r2SCAN meta-GGA run on cubic double perovskite Ba2YNbO6, +1.6% biaxial strain parallel to (001) (remark: without LO-TO splitting) finished: highest zone-center phonon frequency = 788 cm-1; vs measured: unstrained Ba2YNbO6 (Fm-3m): highest zone-centre phonon = 806 cm⁻¹ (powder, Raman)
r2SCAN meta-GGA run on tetragonal InTe finished: lattice constant a = 8.599 Å, lattice constant c = 7.208 Å, density = 6.041 g/cm³, mean distance to the nearest neighbour = 3.024 Å, shortest distance from Te to its first shell of neighbours = 2.830 Å, longest distance from Te to its first shell of neighbours = 2.830 Å; vs measured: a = 8.444, c = 7.136 Å (B37), density = 6.29 g/cm³ (298 K)
r2SCAN meta-GGA run on orthorhombic Ti3Co2RuSi3 [Amm2] finished: volume = 13 Å³/atom
HSE06 hybrid DFT run on monoclinic Sr2LaTaO6 [C2/m] finished: volume = 15 Å³/atom
DFT (PBEsol) run on MgCuZn2O4 [I-42m], on the lattice of MgCdZn2O4 finished: net magnetic moment = 0.1 μB/atom
r2SCAN+rVV10 run on Ag2CoSnS4 [I-4], +1% biaxial strain in the (001) plane finished: net magnetic moment = 0.0 μB/atom
LDA (VWN) run on cubic TaGe [F-43m] finished: density of states within about 0.2 eV of the Fermi level = 0.870 states/eV per atom, mean Fermi velocity = 3.684 10⁵ m/s
HSE06 hybrid DFT run on W2GaC [R3m] finished: bulk modulus = 230 GPa
GW (G0W0@r2SCAN) run on Pb3CdS4 [R-3m], on the lattice of Pb3CdSe4 finished: calculated smallest direct gap = 1.246 eV
r2SCAN meta-GGA run on monoclinic Ca2HfBiO6 [C2/m] finished: formation energy = -2.8 eV/atom
PET-OMat-S (machine-learned potential) run on Mn2ZnC [R-3m] finished: shear modulus (Hill average) = 69.95 GPa, Young's modulus (Hill average) = 181.8 GPa, elastic constant C11 = 265.7 GPa, elastic constant C12 = 91.10 GPa, elastic constant C13 = 103.1 GPa, elastic constant C33 = 236.1 GPa
DFT (PBEsol) run on monoclinic HfAl2F8 [C2/m], +1% biaxial strain parallel to (010) finished: volume = 14 Å³/atom
TPSS run on sphalerite (ZnS) finished: calculated smallest direct gap = 2.272 eV; vs measured: band gap = 3.7 eV (zincblende, 300 K)
PET-OMat-S (machine-learned potential) run on orthorhombic Co5Pd3 [Pmm2] (remark: without LO-TO splitting) finished: highest zone-center phonon frequency = 253 cm-1
r2SCAN meta-GGA run on orthorhombic MnMoPtNi [Pmmm], in the VMoPtNi lattice (remark: doubtful) finished: net magnetic moment = 0.2 μB/atom
r2SCAN meta-GGA run on orthorhombic Rh4CuAl3 [Pmmm], at 4.5 GPa finished: longest distance from Rh to its first shell of neighbours = 2.974 Å, change in volume = -2.003 %
r2SCAN meta-GGA run on orthorhombic InGa6As5P2 [Imm2] finished: mean electron effective mass = 0.06 m_e
r2SCAN+rVV10 run on C4Cl3CoO4Ge [R3], at 1.5 GPa (remark: doubtful) finished: hole mass (harmonic mean over directions) = 6.778 m_e
r2SCAN+D3(BJ) run on InSb3S2Te4 [Pm], -1% biaxial strain in the (001) plane finished: calculated smallest direct gap = 0.866 eV
r2SCAN meta-GGA run on WMnFeGa [P-42m] finished: density = 12.15 g/cm³, mean distance to the nearest neighbour = 2.508 Å, lattice constant a = 5.871 Å, lattice constant c = 5.778 Å
HSE06+D3(BJ) run on HfZrVS6 [R3], on the lattice of HfZrVSe6 finished: calculated band gap = 0.0 eV
WC run on MgLa2SnO6 [R-3] finished: volume = 13 Å³/atom
r2SCAN+rVV10 run on monoclinic Mn2GeCl6 [C2/m], ↑↑↓↓ finished: net magnetic moment = 0.0 μB/atom
PBEsol+DMFT run on tetragonal MnCo2Ni9 [P4/mmm], at 4 GPa finished: largest lasting moment of a d shell in the paramagnet = 3.440 μB, largest instantaneous moment of a d shell = 3.622 μB